Simulation summary

Q: What does PBEsol give for tetragonal TaVN (P4/nmm) (remark: without LO-TO splitting)?
A: The highest optical phonon frequency at Γ is 567 cm-1.

Task: estimate the PET-MAD-S 1.6 (machine-learned potential) result for monoclinic WMoO4 (P2_1/c) (remark: without LO-TO splitting).
Answer: highest optical phonon frequency at Γ 739 cm-1

Task: estimate the PBEsol result for tetragonal GaNbO4 (P-4m2) (remark: without LO-TO splitting).
Answer: highest optical phonon frequency at Γ 699 cm-1

Q: What does PBEsol give for tetragonal Al3Sb (I4/mmm) (remark: doubtful: differences from other cells or methods may come from unequal k-meshes, smearings or other settings; without LO-TO splitting)?
A: The highest optical phonon frequency at Γ is 218 cm-1.

Task: estimate the PET-OMat-S (machine-learned potential) result for orthorhombic Si3Ge5 (Pmm2) ((100) plane strained biaxially by -0.75%) (remark: without LO-TO splitting).
Answer: highest optical phonon frequency at Γ 458 cm-1

Task: estimate the PET-OMat-S (machine-learned potential) result for orthorhombic TaNbAs2 (Imm2) (remark: without LO-TO splitting).
Answer: highest optical phonon frequency at Γ 271 cm-1

Task: estimate the PET-MAD-S 1.6 (machine-learned potential) result for AlB2-type YB2 (P6/mmm) (-2% biaxial strain in the (0001) plane) (remark: without LO-TO splitting).
Answer: highest optical phonon frequency at Γ 618 cm-1

Task: estimate the LDA result for rhombohedral GaAlSb2 (R3m) (ε_[0001] = -1.5%, uniaxial) (remark: without LO-TO splitting).
Answer: highest optical phonon frequency at Γ 331 cm-1

Q: What does PBEsol give for gamma′-NbCo3 (remark: without LO-TO splitting)?
A: The highest optical phonon frequency at Γ is 267 cm-1.

Task: estimate the WC result for wurtzite ZnO (P6_3mc) ((0001) plane strained biaxially by +3%) (remark: without LO-TO splitting).
Answer: highest optical phonon frequency at Γ 508 cm-1
As measured, ZnO (P63mc) has a highest zone-centre phonon of 552 cm⁻¹ (the silent B1 mode, at 10 K, by inelastic neutron scattering, on a single crystal).

Q: What does PBEsol give for trigonal Zn6SeS2Te3 (P31m) ((0001) plane strained biaxially by +1.6%) (remark: without LO-TO splitting)?
A: The highest optical phonon frequency at Γ is 296 cm-1.

Q: What does PET-OMat-S (machine-learned potential) give for Mg2CuGe (F-43m) (remark: without LO-TO splitting)?
A: The highest optical phonon frequency at Γ is 266 cm-1.

Task: estimate the PET-OMAD-S+D3(BJ) (machine-learned potential) result for OsGe (P213) (+1.6% biaxial strain in the (111) plane) (remark: without LO-TO splitting).
Answer: highest optical phonon frequency at Γ 317 cm-1

Q: What does PET-OMat-S (machine-learned potential) give for trigonal Ta2Zr4CN5 (P3m1) (remark: without LO-TO splitting)?
A: The highest optical phonon frequency at Γ is 561 cm-1.

Q: What does RPBE give for 3C-SiC (ε_[001] = -2.4%, uniaxial) (remark: without LO-TO splitting)?
A: The highest optical phonon frequency at Γ is 779 cm-1.
Experiment gives unstrained SiC (3C (zinc blende), F-43m) a highest zone-centre phonon of 797.5 cm⁻¹ (292 K, FTIR reflectance).

Q: What does GFN1-xTB (tight binding) give for hexagonal NbWMo2S8 (P-6m2) (remark: doubtful: it relaxed to a cell whose proportions differ from the given one's by over 8%; without LO-TO splitting)?
A: The highest optical phonon frequency at Γ is 441 cm-1.

Task: estimate the PBEsol result for cubic Ca2ZrSnO6 (Fm-3m) (remark: without LO-TO splitting).
Answer: highest optical phonon frequency at Γ 866 cm-1

Q: What does PET-OMat-S (machine-learned potential) give for orthorhombic Ga2AlN3 (Imm2) (remark: without LO-TO splitting)?
A: The highest optical phonon frequency at Γ is 687 cm-1.

Task: estimate the PET-OMat-S (machine-learned potential) result for CoRu (Cmcm) (remark: without LO-TO splitting).
Answer: highest optical phonon frequency at Γ 329 cm-1

Q: What does PBEsol give for cubic MgPb2TeO6 (+1.5% biaxial strain in (001), no Poisson relaxation) (remark: without LO-TO splitting)?
A: The highest optical phonon frequency at Γ is 729 cm-1.
Experimentally, unstrained MgPb2TeO6 (Fm-3m) has a highest zone-centre phonon of 761 cm⁻¹ (powder, Raman).

Q: What does EAM (force field) give for CsCl-type CoFe (at 3 gigapascals) (remark: without LO-TO splitting)?
A: The highest optical phonon frequency at Γ is 298 cm-1.

Q: What does SevenNet-l3i5 (machine-learned potential) give for Sn2Si3C2Ge3 (R3m) (remark: doubtful: it relaxed to a cell whose proportions differ from the given one's by over 8%; without LO-TO splitting)?
A: The highest optical phonon frequency at Γ is 641 cm-1.

Task: estimate the PET-OMat-S (machine-learned potential) result for hexagonal FeSe (P6_3/mmc) (at 3 gigapascals) (remark: without LO-TO splitting).
Answer: highest optical phonon frequency at Γ 261 cm-1

Q: What does PBE give for 6H-ZnS (remark: without LO-TO splitting)?
A: The highest optical phonon frequency at Γ is 326 cm-1.
As measured, ZnS (F-43m) has a highest zone-centre phonon of 277 cm⁻¹ (Raman scattering at room temperature).